MgSi2O5 (space group P2/c) / HSE06 hybrid DFT / calculated least direct gap: 6.89 eV
orthorhombic PtRuP8F24 (space group Cmm2) / HSE06+D3 / calculated least direct gap: 3.40 eV / calculated band gap with spin-orbit coupling: 2.16 eV / density: 2.96 g/cm³ / energy above competing phases: 91 meV/atom
SrMg5N4 (space group P-3m1) / HSE06 hybrid DFT / calculated least direct gap: 2.77 eV / calculated band gap with spin-orbit coupling: 2.77 eV / density: 3.45 g/cm³ / energy above competing phases: 82 meV/atom
rhombohedral CaPb(BO3)2 (space group R-3) / HSE06 hybrid DFT / calculated least direct gap: 4.18 eV
KCu3S2 (space group P-3m1) / HSE06 hybrid DFT / calculated least direct gap: 2.63 eV; vs experiment: KCu3S2 (C2/m): band gap 1.46 eV (powder, UV-vis absorption)
trigonal B3AsP2 (space group P3m1) / HSE06 hybrid DFT / calculated least direct gap: 3.26 eV / calculated band gap with spin-orbit coupling: 1.47 eV
orthorhombic barium tantalum oxynitride (space group Cmcm) / HSE06 hybrid DFT / calculated least direct gap: 1.99 eV / calculated band gap with spin-orbit coupling: 1.97 eV; vs experiment: BaTaO2N (perovskite, Pm-3m): optical gap 1.9 eV (powder, 298 K, diffuse reflectance onset)
monoclinic NaGeSiN3 (space group P21) / HSE06 hybrid DFT / calculated least direct gap: 5.18 eV
trigonal Zn4GeTe5 (space group P3m1) / HSE06 hybrid DFT / calculated least direct gap: 1.64 eV
HfNI (space group Pmmn) / HSEsol / calculated least direct gap: 2.54 eV / density: 7.39 g/cm³
benitoite-type BaSi4O9 / HSE06 hybrid DFT / calculated least direct gap: 6.40 eV
Na2SrPbSnTeSe3 (space group R3m) / r²SCAN+rVV10 / calculated least direct gap: 1.33 eV
ZnBeGaPN4 (space group Pc) / HSE06 hybrid DFT / calculated least direct gap: 5.59 eV / calculated band gap with spin-orbit coupling: 5.19 eV / density: 5.03 g/cm³ / energy above competing phases: 3 meV/atom
orthorhombic GaB2N3 (space group Cmc21) / HSE06 hybrid DFT / calculated least direct gap: 5.58 eV / density: 4.93 g/cm³
tetragonal ordered CdSe0.25S0.75 (space group I-42m) / HSE06 hybrid DFT / calculated least direct gap: 1.93 eV / calculated band gap with spin-orbit coupling: 1.87 eV
rhombohedral Mg3ScN3 (space group R-3) / HSE06 hybrid DFT / calculated least direct gap: 3.21 eV
rhombohedral ordered ReTe0.75S1.25 (space group R3m) / HSE06 hybrid DFT / calculated least direct gap: 0.98 eV
orthorhombic NiSnF8 (space group Imm2) / HSE06 hybrid DFT / calculated least direct gap: 2.73 eV / calculated band gap with spin-orbit coupling: 2.46 eV
rhombohedral Ca4IrO6 (space group R-3c) / HSE06 hybrid DFT / calculated least direct gap: 1.34 eV
monoclinic Bi2(SeO3)2(SeO4) (space group C2/c) / HSE06 hybrid DFT / calculated least direct gap: 5.09 eV
orthorhombic gallium(III) sulfide (space group Cmc21) / HSEsol / calculated least direct gap: 3.35 eV / density: 3.64 g/cm³ / energy above competing phases: 12 meV/atom; vs experiment: Ga2S3 (Cc): band gap 3.2 eV; Ga2S3 (hexagonal): density 3.7 g/cm³
CsB4C2N3 (space group C2/c) / HSE06 hybrid DFT / calculated least direct gap: 2.37 eV / calculated band gap with spin-orbit coupling: 2.35 eV
orthorhombic BiSbS3 (space group Pnma) / HSE06 hybrid DFT / calculated least direct gap: 1.78 eV / calculated band gap with spin-orbit coupling: 1.37 eV
orthorhombic Pa2SnO6 (space group Cmcm) / r2SCAN meta-GGA / calculated least direct gap: 2.54 eV